First-principles data

- AlPd<sub>2</sub>Sc (space group Fm-3m), in the ScPd<sub>2</sub>Sn lattice: LDA (remark: without LO-TO splitting) ω<sub>max</sub>(Γ) 234 cm^-1
- B<sub>2</sub>NP (space group Amm2): PET-MAD-S 1.6+D3(BJ) (machine-learned potential) (remark: without LO-TO splitting) ω<sub>max</sub>(Γ) 1415 cm^-1
- 3R-CuScO<sub>2</sub>: PBEsol (remark: without LO-TO splitting) ω<sub>max</sub>(Γ) 693 cm^-1
- RuCuAl (space group I4mm): PBEsol (remark: without LO-TO splitting) ω<sub>max</sub>(Γ) 305 cm^-1
- HfSiC<sub>2</sub> (space group R3m): PBE (remark: without LO-TO splitting) ω<sub>max</sub>(Γ) 764 cm^-1
- beta-cristobalite SiO2 (space group I-42d), -1% uniaxial strain along [001]: PBEsol (remark: without LO-TO splitting) ω<sub>max</sub>(Γ) 1110 cm^-1; vs measured: unstrained SiO2 (rutile (stishovite), P42/mnm): highest zone-centre phonon = 967 cm⁻¹ (Raman scattering)
- B2 ScCd (space group Pm-3m): PET-OMAD-S (machine-learned potential) (remark: without LO-TO splitting) ω<sub>max</sub>(Γ) 175 cm^-1
- D022 Al<sub>3</sub>V, -0.8% axial strain in the [110] direction: PBEsol (remark: without LO-TO splitting) ω<sub>max</sub>(Γ) 406 cm^-1
- ordered Ta<sub>0.4</sub>Nb<sub>0.6</sub> (space group R-3m): r2SCAN (remark: without LO-TO splitting) ω<sub>max</sub>(Γ) 190 cm^-1
- RuMoNbC (space group P-6m2): PBEsol (remark: without LO-TO splitting) ω<sub>max</sub>(Γ) 670 cm^-1
- B2 LaMg (space group Pm-3m), -2% axial strain in the [001] direction: PBEsol (remark: without LO-TO splitting) ω<sub>max</sub>(Γ) 205 cm^-1
- NaN<sub>3</sub> (space group R-3m): PBEsol (remark: doubtful; without LO-TO splitting) ω<sub>max</sub>(Γ) 2179 cm^-1
- ScInN2 (space group R3m), at 5 GPa: PBEsol (remark: without LO-TO splitting) ω<sub>max</sub>(Γ) 612 cm^-1
- Be<sub>2</sub>HgP<sub>2</sub> (space group P-3m1): PET-MAD-S 1.6 (machine-learned potential) (remark: without LO-TO splitting) ω<sub>max</sub>(Γ) 468 cm^-1
- InPd<sub>2</sub>Au (space group P-3m1): PET-MAD-S 1.6 (machine-learned potential) (remark: without LO-TO splitting) ω<sub>max</sub>(Γ) 211 cm^-1
- ordered Zr<sub>0.5</sub>Ti<sub>1.5</sub>N (space group Amm2): PBEsol (remark: without LO-TO splitting) ω<sub>max</sub>(Γ) 620 cm^-1
- Na2CuO2 (space group I4/mmm): SevenNet-l3i5 (machine-learned potential) (remark: without LO-TO splitting) ω<sub>max</sub>(Γ) 738 cm^-1
- ordered Ga<sub>0.5</sub>In<sub>0.5</sub>N (space group I-42d): PBEsol (remark: without LO-TO splitting) ω<sub>max</sub>(Γ) 631 cm^-1
- CaCS3 (space group R-3c): PBEsol (remark: without LO-TO splitting) ω<sub>max</sub>(Γ) 920 cm^-1
- 3R-GaCuO<sub>2</sub>, biaxially strained by +1.2% in the (0001) plane: PBEsol (remark: without LO-TO splitting) ω<sub>max</sub>(Γ) 698 cm^-1; vs measured: unstrained GaCuO2 (rhombohedral delafossite, R-3m): highest zone-centre phonon = 729 cm⁻¹ (Raman spectroscopy)
- TiMoHfC (space group P63mc): PBEsol (remark: without LO-TO splitting) ω<sub>max</sub>(Γ) 660 cm^-1
- NbTi<sub>3</sub>CN<sub>3</sub> (space group P4mm): PBEsol (remark: without LO-TO splitting) ω<sub>max</sub>(Γ) 674 cm^-1
- cubic BAs: LDA (remark: without LO-TO splitting) ω<sub>max</sub>(Γ) 702 cm^-1; vs measured: highest zone-centre phonon = 697.7 cm⁻¹ (zinc blende, single crystal, Raman spectroscopy)
- TaAl3 (space group P4/mmm): PBEsol (remark: without LO-TO splitting) ω<sub>max</sub>(Γ) 295 cm^-1